MoSSe, 2D sheet, uniaxial strain of -0.75% in the sheet plane, transverse to the shortest primitive vector | HSE06@PBE (remark: doubtful) | electron affinity: 3.89 eV
thallium gallium telluride, 2D sheet | DFT (PBEsol) (remark: doubtful) | ionization energy: 4.74 eV
LiO7ScV2 [#5] | PBE+U | lattice constant a: 7.123 Å | lattice constant b: 8.602 Å | lattice constant c: 5.020 Å | β of the conventional cell: 105.2 °
antimony arsenide [#221] | PET-OMAD-S (machine-learned potential) | formation energy: 0.27 eV/atom
NbMoSSe3 [P3m1] | r²SCAN+rVV10 | formation energy: -0.92 eV/atom
HgS4Sc2 [#82], at p = 2 GPa | GLLB-SC | computed smallest direct gap: 4.014 eV
rhombohedral rubidium germanium iodide, under biaxial strain of +3% in the (10-10) plane | DFT (PBEsol) | lattice constant c: 10.40 Å | density: 4.372 g/cm³ | strain normal to the (10-10) plane: -1.843 %
ordered CoSn0.5Si0.5 [#44], under biaxial strain of -2% in the (100) plane | DFT (PBE) | longest distance from Sn to its first shell of neighbours: 2.666 Å | strain normal to the (100) plane: 1.526 %
ordered W0.375Mo0.625N [#8] | PW91 | density of states within about 0.4 eV of the Fermi level: 0.371 states/eV per atom
LiCoO2 [P4/mmm] | HSE06 hybrid DFT | largest spin moment on one atom: 3.169 μB
ordered Sn0.5Si0.5O2 [#5], at p = 3 GPa | DFT-LDA (remark: doubtful) | hole mass (harmonic mean over directions): 5.477 m_e
Ta [Im-3m] | WC | volume: 17.7 Å³/atom; vs experiment: volume 18.06 Å³/atom (diffraction)